formula; space group; case; functional; remark; result; experimental value
baddeleyite-type NbNO; P21/c; (001) surface, 5.1 Å film; SevenNet-l3i5 (machine-learned potential); -; surface energy 1.0 J/m2; -
ordered W₀.₂₅Mo₀.₇₅S₂; Pm, No. 6; -; SevenNet-l3i5+D3(BJ) (machine-learned potential); -; average volume per atom 17 Å³ per atom; -
KNi₂Se₂; I4/mmm, No. 139; (100) facet, 7.7 Å film; r2SCAN; -; "mean nearest-neighbor separation 2.505 Å; film thickness measured between the outermost atomic centers 6.380 Å; smallest interatomic separation 2.242 Å"; -
Co₃NiSi₈; Pm3̄m, No. 221; neutral Co vacancy, 24-atom cell; LDA; -; DOS within ~0.4 eV of E_F 0.262 states/eV per atom; -
InTe (indium monotelluride); C2/m, No. 12; (010) facet, 8.9 Å film; PBE+D3(BJ); -; VBM depth below vacuum 4.9 eV; -
β-RuP4; P-1; (010) surface, 13.2 Å film; r2SCAN; -; VBM depth below vacuum 5.3 eV; -
AgCuHgI₄; P222, No. 16; In on the Hg site, 1 in 4; WC; doubtful; "total magnetic moment per cell 0.447 μB; highest spin magnetic moment among all atomic sites 0.072 μB"; -
ordered Al₀.₇₅In₀.₂₅P; P4̄3m, No. 215; neutral P vacancy, 32-atom cell; PBEsol; -; highest spin magnetic moment among all atomic sites 0.052 μB; -
W₆C₅; C2/m, No. 12; (110) facet, 8.7 Å film; PBEsol; -; vacuum work function 4.5 eV; -
Sc₂InAl₃N₆; P31m, No. 157; (101̄0) facet, 4.9 Å film; PBE; -; E_vac − E_CBM 2.7 eV; -
Sc₄InAl₃N₈; C2/m, No. 12; neutral N vacancy (next to 4 Al and 2 Sc), 48-atom cell, from the pure elements; revPBE; doubtful: it includes the strain energy of another functional's geometry; energy of formation 3.1 eV; -
HfZrGe₂O₈; I4̄, No. 82; neutral Cu interstitial defect, 24-atom cell, from the pure elements; MACE-MPA-0 (machine-learned potential); -; energy of formation 4.1 eV; -
Cu3Pt; Pm-3m; -; PBEsol; -; average volume per atom 12 Å³ per atom; -
TiSiC₂; R3m, No. 160; Sb on the Si site, 1 in 7; LDA; doubtful; "total magnetic moment per cell 0.000 μB; highest spin magnetic moment among all atomic sites 0.000 μB"; -
CdHgSSe; P3m1, No. 156; -; PBE; -; average volume per atom 28 Å³ per atom; -
Co (cobalt); Fd3̄m, No. 227; (001) facet, 6.0 Å film; PBEsol; -; vacuum work function 3.5 eV; Co (P63/mmc): work function = 5 eV (UPS)
In2AlPAs2; Imm2; (010) surface, 12.5 Å film; HSE06@PBE; -; VBM depth below vacuum 5.3 eV; -
TaNiAl₂; I4̄m2, No. 119; -; PBE; -; "a-axis length 3.809 Å; lattice parameter c 8.172 Å; ρ_calc 8.226 g/cc; mean nearest-neighbor separation 2.693 Å; smallest interatomic separation 2.693 Å"; -
Mg2CdZnO4; P3m1; -; MACE-MPA-0 (machine-learned potential); -; "Hill shear modulus 34.12 GPa; modulus of elasticity (Hill average) 92.22 GPa; elastic stiffness coefficient c11 148.7 GPa; elastic stiffness coefficient c12 79.15 GPa; elastic stiffness coefficient c13 75.74 GPa; elastic stiffness coefficient c33 174.8 GPa"; -
GaAlNP; P3m1, No. 156; neutral Al vacancy, 36-atom cell; PBE; -; calculated electronic gap between occupied and empty levels 0.000 eV; -
Al5InAs6; Cm; (010) surface, 6.1 Å film; PBE; doubtful: it includes the strain energy of another functional's geometry; surface energy 0.7 J/m2; -
BaCaF4; R-3m; (11-20) surface, 8.3 Å film; PBEsol; -; VBM depth below vacuum 6.5 eV; -
MoTaS₃Se; P3m1, No. 156; -; r²SCAN+rVV10; doubtful; DOS within ~0.4 eV of E_F 0.337 states/eV per atom; -
wurtzite gallium antimonide; P6₃mc, No. 186; (101̄0) facet, 14.9 Å film; PBEsol; -; E_vac − E_CBM 4.1 eV; GaSb (zinc blende, F-43m): electron affinity = 4.06 eV
ZnSnI₄Br₂; -; isolated sheet; PBEsol; -; VBM depth below vacuum 6.3 eV; -
Ti₂NbVSi₈; Pmm2, No. 25; Ge on the Si site (site 1 of 8), 12.5% Ge; r2SCAN; -; "a-axis length 3.510 Å; unit-cell edge length b 3.576 Å; lattice parameter c 13.65 Å; average of the 8 shortest interatomic distances from the doping site 2.633 Å; ΔV_atom/V_atom 1.682 %"; -
Y₃InN₄; R3̄m, No. 166; Cd on the Y site (site 1 of 2), 1 in 12; r2SCAN; -; "total magnetic moment per cell 0.996 μB; highest spin magnetic moment among all atomic sites 0.103 μB"; -
Cd12S9Te2Se; P31m; -; r2SCAN; -; formation energy -0.7 eV per atom; -
Sn₃ZnO₄; Pmm2, No. 25; -; PBEsol; -; "calculated largest gap near E_F 0.532 eV; calculated electronic gap between occupied and empty levels 0.532 eV"; -
TlBS₃; P2₁/c, No. 14; (010) facet, 11.8 Å film; HSE06@PBE; -; VBM depth below vacuum 5.3 eV; -
WMoSi4; C2/m; (100) surface, 7.9 Å film; PBE; -; surface energy 2.4 J/m2; -
NaCl-type thorium mononitride; -; -; LDA; -; "DOS within ~0.2 eV of E_F 0.462 states/eV per atom; mean magnitude of the group velocity on the Fermi surface 7.423 10⁵ m/s"; -